Crystal & Symmetry & Case & Method & Result & observed \\
\hline
ordered Sc0.5In0.5N & P3m1 & +1.2% (0001) biaxial strain & DFT (PBE) & ΔE vs. the undeformed cell 2.769 meV per atom; mean in-plane stress σ_∥ (positive = tensile) 2.406 GPa & - \\
delafossite PtCoO2 & - & +1.5% (0001) biaxial strain & DFT (PBE) & density of states within about 0.2 eV of the Fermi energy 0.157 states/eV per atom; ⟨v_F⟩ 6.529 10⁵ m/s & - \\
TiPtAl2 & P3m1 & - & DFT (PBEsol) & density 7.949 g/cm3; avg. NN distance r_NN 2.679 angstrom; a-axis lattice constant 2.874 angstrom; cell length c 8.670 angstrom; mean Pt-site bond distance (CN = 12) 2.772 angstrom & - \\
YScIn2N4 & I-4m2 & - & DFT (LDA) & calculated E_g (direct) 1.201 eV & - \\
antifluorite Na2S & - & external pressure of 1.5 GPa & DFT (PBE) & calculated band gap E_g 2.59 eV & - \\
PdAuCu6 & Fm-3m & - & DFT (PBEsol) & enthalpy of formation -0.08 eV atom⁻¹ & - \\
zeta′-Au5Sn & - & +1.6% [0001] uniaxial strain & MACE-MPA-0 (machine-learned potential) & volume per atom 19.1 A^3/atom & unstrained Au5Sn (R32): volume 17.88 Å³/atom (diffraction) \\
zinc-blende CdTe & F-43m & - & HSE06@PBE & calculated band gap E_g 1.43 eV & band gap 1.45 eV (bulk) \\
Pt5InP & P4/mmm & - & DFT (PBEsol) & bulk modulus K 235 GPa & - \\
PtCuAl3 & P3m1 & on the lattice of CoCuAl3 & DFT (PBEsol) & ρ_ph(300 K) in the ab plane 6.190 micro-ohm cm; phonon-limited electrical resistivity ρ_c at 300 K 8.149 micro-ohm cm; electron-phonon interaction constant lambda 0.187; conduction-electron mean free path at 300 K 23.37 nm & - \\
MoH2 & I4/mmm & fixed TiH2 cell & DFT (PBEsol) & avg. NN distance r_NN 1.895 angstrom; mean Mo-site bond distance (CN = 8) 1.895 angstrom & - \\
ordered BeTe0.25Se0.75 & P-43m & - & PBE0@PBE & calculated band gap E_g 3.44 eV & - \\